Computed values

We ran GFN1-xTB (tight binding) on fcc rhodium metal and found that its volume per atom is 14 A^3/atom. As measured, it has a volume of 13.75 Å³/atom (diffraction).

When InLiO (P4/mmm) (+1% biaxial strain in the (001) plane) is calculated with MACE-MPA-0 (machine-learned potential), the volume per atom is 14 A^3/atom.

We ran PET-MAD-S 1.6 (machine-learned potential) on Sr2CaMoO6 (Fm-3m) (on the lattice of Ba2CaMoO6) and found that its c11 is 211.1 GPa, its c12 is 42.85 GPa and its c44 is -92.19 GPa.

When Sc2AlN3 (P-3m1) is calculated with DFT (PBE), the formation energy from the elements is -1.6 eV per atom.

We ran HSE06 hybrid DFT on rhombohedral Sb₂Se₂Te (R3̄m) (+1% biaxial strain parallel to (0001)) and found that its calculated minimum direct band gap is 0.381 eV.

We ran DFT (PBEsol) on GaAlO3 (R32) (-2.4% biaxial strain in the (11-20) plane) and found that its strain energy per atom is 15.61 meV/atom and its half-trace of the in-plane stress tensor (compression negative) is -11.41 GPa.

We ran DFT (PBE) on monoclinic ordered InAs₀.₂₅P₀.₇₅ (Cc) and found that its formation energy from the elements is -0.2 eV per atom.

When trigonal GaScTe₃ (P3m1) (using the ScInTe₃ cell parameters) is calculated with r²SCAN+SOC (remark: doubtful: the gap is so narrow that the bands may be inverted), the electron effective mass is 0.45 m_0.

We ran GW (G₀W₀@LDA) on tetragonal Be₂GeLi₂S (P4mm) and found that its calculated minimum direct band gap is 1.495 eV.

When SiC (Imm2) is calculated with GFN1-xTB (tight binding), the Hill shear modulus is 102.2 GPa, the Hill Young's modulus E_H is 259.4 GPa, the VRH Poisson's ratio is 0.269, the polycrystalline longitudinal sound velocity is 10.85 km/s, the isotropic aggregate V_S is 6.104 km/s and the θ_D from the mean sound velocity is 880.0 K. Measurements on SiC (P63mc) find a Poisson's ratio of 0.17 (ceramic, X-ray elastic constant from (2.0.15) plane, sintered, textured, X-ray diffraction under bending). Measurements on SiC (phase not stated) find a shear modulus of 170 GPa (polycrystal, 298 K), a longitudinal speed of sound of 11.94 km/s (typical polycrystalline ceramic, density 3.16 g/cm3), a transverse speed of sound of 7750 m/s, or 7.75 km/s (ceramic, ultrasonic pulse-echo) and a Debye temperature of 1200 K (298 K). Measurements on SiC (α, hexagonal, P63mc) find a Young's modulus of 480 GPa.

We ran DFT (PBEsol) on orthorhombic Al₂TiW (Pmmm) (applied [001]–[010] shear of +4.5%) and found that its D(E) averaged from about 0.2 eV below to about 0.2 eV above E_F is 0.524 states/eV per atom, its mean magnitude of the group velocity on the Fermi surface is 4.157 10⁵ m/s, its strain energy per atom is 11.51 meV/atom and its σ_shear is 5.333 GPa.

When α-PbO2-type germania is calculated with GLLB-SC, the electron effective mass is 0.24 m_0.